| crystal | symmetry | system | experiment | method | computed band gap [eV] |
|---|---|---|---|---|---|
| trigonal PbClBr | P3m1, no. 156 | - | - | GLLB-SC | 4.61 |
| La2InSn | P4/mmm | on the lattice of La2InGa | - | DFT-HSE06 | 0.00 |
| hexagonal sodium silver carbide NaAgC2 | P-6m2, no. 187 | - | - | r²SCAN+D3(BJ)-ATM+SOC | 2.54 |
| WPtCu | P4/nmm | - | - | DFT-HSE06 | 0.00 |
| rhombohedral platinum diselenide (PtSe2) | R-3m, no. 166 | P = 1 GPa | PtSe2 (1T, P-3m1): band gap 0.62 eV (film, bilayer, scanning tunneling spectroscopy) | rVV10 | 0.00 |
| tetragonal scandium platinum silicide ScPt2Si2 | I4/mmm, no. 139 | - | - | DFT-r2SCAN | 0.00 |
| cubic Sc-Pd-Sn compound ScPdSn | F-43m, no. 216 | lattice parameters set to ScNiSn values | - | DFT-HSE06 | 0.00 |
| hexagonal niobium germanide Nb2Ge | P-62m, no. 189 | - | Nb2Ge (phase not stated): band gap 0 eV (a metal, no gap) | AM05 | 0.00 |
| tetragonal Ta-Cu-Al compound TaCu2Al | P4/mmm, no. 123 | - | - | SG4 | 0.00 |
| MgHg6Se5Te2 | R3m | - | - | AM05 | 0.00 |
| Bi4S3O4 | Amm2 | - | - | DFT-HSE06 | 2.03 |
| cubic Mn-Ru-Ni-Al compound MnRuNiAl | F-43m, no. 216 | +0.75% uniaxial strain parallel to [001] | - | SCAN+rVV10 | 0.00 |
| tetragonal Zr2PdPtCu2In2 | P-4m2, no. 115 | - | - | DFT (LDA) | 0.00 |
| cubic cesium sodium aluminum hydride Cs2NaAlH6 | Fm-3m, no. 225 | - | - | DFT-PBEsol | 2.10 |
| tetragonal Rh-Pt-Al compound RhPtAl2 | I4/mmm, no. 139 | - | - | WC | 0.00 |
| TaTiSb | P4/nmm | on the lattice of HfTiSb | - | DFT-HSE06 | 0.00 |
| monoclinic lithium vanadium oxide Li5VO5 | C2/m, no. 12 | lattice parameters set to Li5NbO5 values | - | rev-vdW-DF2 | 1.47 |
| trigonal Au-Cu-Al compound AuCuAl | P3m1, no. 156 | - | - | DFT-HSE06 | 0.00 |
| rhombohedral lithium tantalum oxide Li7TaO6 | R3, no. 146 | -1.2% uniaxial strain parallel to [0001] | - | WC | 4.38 |
| ZnHg3S2Te2 | R3m | on the lattice of CdHg3S2Te2 | - | DFT-PBEsol | 0.00 |
| monoclinic LuSeO3F | P21/m, no. 11 | - | - | HISS | 6.21 |
| RbInC2O6 | R-3 | - | - | mBEEF | 4.03 |
| cubic Mn-Pd-In compound MnPd2In | Fm-3m, no. 225 | +1.5% (001) biaxial strain, out-of-plane dimension fixed | - | DFT (LDA) | 0.00 |
| trigonal strontium aluminum silicide SrAlSi2 | P-3m1, no. 164 | lattice parameters set to LaAlSi2 values | - | DFT-PBEsol | 0.00 |
| In2AlGaAs2Sb2 | Pm | +1.5% biaxial strain in the (001) plane | - | QSGW | 0.67 |
| orthorhombic boron nitride (BN) | Fmm2, no. 42 | P = 1 GPa | BN (hexagonal, P63/mmc) at ambient pressure: band gap 5.96 eV (indirect) | PBE0 | 5.27 |
| t-zirconium dioxide | - | -2% uniaxial strain parallel to [001] | unstrained ZrO2 (tetragonal, P42/nmc): band gap 5.8 eV | DFT (LDA) | 3.70 |
| hexagonal Be-Nb compound Be2Nb | P6/mmm, no. 191 | - | Be2Nb (cubic, Fd-3m): band gap 0 eV (a metal, no gap) | HISS | 0.00 |
| trigonal Sr2SI2 | P-3m1, no. 164 | - | - | r²SCAN+D3(BJ) | 3.34 |
| orthorhombic cesium gold arsenide Cs2AuAs | Cmcm, no. 63 | - | - | DFT-HSE06 | 1.49 |
| beta-vanadium(V) oxide | P21/m, no. 11 | under biaxial strain of +2.4% in the (001) plane | unstrained V2O5 (Pmmn): optical gap 2.31 eV (powder, diffuse reflectance) | HSE06+D3(BJ) | 2.96 |
| hexagonal Sc-Cu-Rh-Ga compound Sc3CuRh2Ga3 | P-62m, no. 189 | - | - | DFT (LDA) | 0.00 |